According to DFT (r2SCAN), Sr2WO5 in C2/m has a volume per atom of 13.5 Å3/atom.

At the r²SCAN+rVV10 level, KMn2SbSe in I4mm shows a volume per atom of 25.9 Å3/atom.

According to DFT (PBE), BeOsSi in I4mm, No. 107 has a volume per atom of 11.5 Å3/atom.

At the r²SCAN+rVV10 level, uranium trioxide in P-1, No. 2 shows a volume per atom of 13.9 Å3/atom. Experiment gives UO3 (Pm-3m) a volume of 18.06 Å³/atom (diffraction).